Calculated properties

tetragonal sodium thioantimonate by r2SCAN+rVV10 => atomic volume 22.7 Å³/atom; vs expt.: volume = 23.39 Å³/atom (diffraction)
OsNi2Re2W [No. 11] by r2SCAN => atomic volume 13.5 Å³/atom
IrGdB2 [No. 62] by r2SCAN (remark: the magnetic order is undecided) => total magnetic moment per atom 1.75 μB/atom
BaLu2MgO5 [Cmcm], no spin by HSE06 => calculated direct gap Eg^dir 5.18 eV, crystal density 7.83 g/cc
CrFeCl4 [No. 2] by r2SCAN+U => formation energy per atom -1.27 eV per atom
HfO2 [P4/nbm] by HSE06 => total magnetic moment per atom 0.00 μB/atom
LiCsTe [No. 64] by HSE06 => calculated bandgap 3.04 eV
CdThF6 [Cmmm] by r2SCAN => crystal density 7.61 g/cc, atomisation energy per atom 5.23 eV per atom
YAsS [No. 129] by PBE => formation energy per atom -1.57 eV per atom
MnMgS3 [No. 70] by r2SCAN+rVV10 => atomic volume 18.6 Å³/atom
Co2GeO4 [Fd-3m] by r2SCAN+U+rVV10 (remark: the magnetic order is undecided) => maximum atomic magnetic moment μ_max 2.61 μB, magnetization 0.00 T, FM stabilisation energy against the most favourable competing order 0.0 meV per magnetic atom; vs expt.: ordered moment = 3.2 μB (spinel, for Co, neutron diffraction)
Cs2HfTe2Se [Cmc21] by HSE06 => calculated direct gap Eg^dir 1.93 eV
cubic TiS2 [Fd-3m] by HSE06 => calculated bandgap 0.24 eV; vs expt.: TiS2 (C6 (CdI2 type), P-3m1): optical gap = 0.7 eV (298 K, near-stoichiometric, slightly Ti-rich)
MnAcGe [No. 109] by r2SCAN => calculated bandgap 0.19 eV
SnCaP2Se6 [No. 4] by HSE06 => calculated direct gap Eg^dir 2.50 eV
Cs2TlNbTe4 [Fddd] by r2SCAN+rVV10 => crystal density 4.88 g/cc, energy relative to the most stable decomposition products 50 meV atom⁻¹, atomisation energy per atom 3.38 eV per atom